First-principles data

We ran r²SCAN on CsPaF6 [P63/mmc] and found that its formation energy is -3.83 eV per atom.
When zinc-blende ZnS [F4̄3m, no. 216] is calculated with r²SCAN, the volume is 19.6 Å³ per atom. Experiment gives it a volume of 19.09 Å³/atom (diffraction).
When RbPd₂F₅ [Imma, no. 74] is calculated with r²SCAN, the volume is 16.2 Å³ per atom.
We ran r²SCAN on La₂H₅ [I4₁/amd, no. 141] and found that its volume is 12.7 Å³ per atom.
We ran r²SCAN on CsTlSn [P4̄3m, no. 215] and found that its density is 5.27 g/cm³, its cohesive energy is 2.00 eV/atom and its states at Fermi level is 0.499 per eV per atom.
When PtSi₂As₂ [P2₁, no. 4] is calculated with a fit to the RPA's screening (on r2SCAN's bands), the inverse range of the screening is 1.31 Å⁻¹.
When LiOsWO₆ [P4̄2₁m, no. 113] is calculated with r²SCAN, the formation energy is -1.85 eV per atom.
We ran r²SCAN on ZrCuGe₂ [P4/nmm, no. 129] and found that its shear modulus is 79 GPa and its Young's modulus is 195 GPa.
We ran r2SCAN+D4 on Lu₂SbS₃Br₃ [P2₁/m, no. 11] and found that its formation energy is -1.62 eV per atom.
We ran r²SCAN on RhGa₃ [Cmcm, no. 63] and found that its calculated band gap is 0.00 eV.
When SrSiF₆ [P4/mnc, no. 128] is calculated with GGA-PBE, the net magnetic moment is 0.00 μB per atom.
We ran r²SCAN on MnCrTeSeBr [Pnma, no. 62] and found that its largest atomic moment is 4.46 μB, its magnetisation is 0.75 T and its lead of parallel spins over the best other order is 10 meV per magnetic atom.
We ran r2SCAN+rVV10 on CsRbSn₂I₆ [P6₃/mmc, no. 194] and found that its net magnetic moment is 0.00 μB per atom.
We ran r2SCAN+U on NaFeO₂ [Fd3̄m, no. 227] and found that its calculated band gap is 1.43 eV.
We ran GGA-PBE on Mn₂Co₄SnSb [I4₁/amd, no. 141] and found that its formation energy is -0.08 eV per atom.
When LuIrBe [P4/nmm, no. 129] is calculated with r²SCAN, the volume is 16.2 Å³ per atom.
We ran r2SCAN+rVV10 on HgCdAsI [Pmma, no. 51] and found that its density is 6.48 g/cm³, its energy above competing phases is 16 meV/atom and its cohesive energy is 1.95 eV/atom.
When Li₂NiCoO₄ [P2/m, no. 10] is calculated with r2SCAN+U, the calculated band gap is 0.00 eV.
We ran a study of an altermagnet's splitting in HSE06 (with r2SCAN+rVV10's k-mesh correction) on CsCrBr₃ [C2/c, no. 15] and found that its mean altermagnetic splitting in HSE06 is 0.074 eV.
We ran r2SCAN+U on Mn₄VO₅ [C2/m, no. 12] and found that its formation energy is -2.00 eV per atom.
When chalcopyrite AgInSe₂ [I4̄2d, no. 122] is calculated with r2SCAN+rVV10, the formation energy is -0.50 eV per atom. When AgInSe2 (I-42d) is measured, the formation enthalpy is -241.8 kJ/mol.
We ran r²SCAN on pyrite-type OsTe₂ (spin-restricted) and found that its bulk modulus is 140 GPa.
When AcCoO₃ [Pm3̄m, no. 221] is calculated with r²SCAN, the net magnetic moment is 0.40 μB per atom.
We ran r²SCAN on Li₂ZnGe [Pmmn, no. 59] and found that its formation energy is -0.28 eV per atom.
We ran PBEsol against the same mixture on Mg₂TiO₃(TeO₃) [P3̄, no. 147] (compare: mixture) and found that its energy in PBEsol above the mixture of its competing phases is 35 meV per atom.
We ran r²SCAN on CuF₂ [Pna2₁, no. 33] and found that its density is 4.97 g/cm³, its energy above competing phases is 13 meV/atom and its cohesive energy is 3.70 eV/atom. In experiments on CuF2 (P21/c), the density is 4.85 g/cm³ and the cohesive energy is 3.55 eV per atom (heats of formation).
We ran r²SCAN on LiAu₂F₆ [C2/c, no. 15] and found that its volume is 14.7 Å³ per atom.
When TaO(AsO₄) [Cmc2₁, no. 36] is calculated with r²SCAN, the formation energy is -2.23 eV per atom.
We ran LDA against the same mixture on Be₄ReN₅ [Cc, no. 9] (compare: mixture) and found that its energy in LDA above the mixture of its competing phases is 30 meV per atom.
We ran HSE on KYBe₂F₈ [R32, no. 155] and found that its calculated band gap is 8.89 eV.
We ran the RPA on formation and cohesion (on PBEsol's orbitals) on LiCa2Ga [Fm-3m] and found that its formation energy by the RPA is -0.27 eV per atom and its cohesive energy by the RPA is 2.05 eV per atom.
When Ca2ZrCu4 [R-3m] is calculated with r²SCAN, the net magnetic moment is 0.00 μB per atom.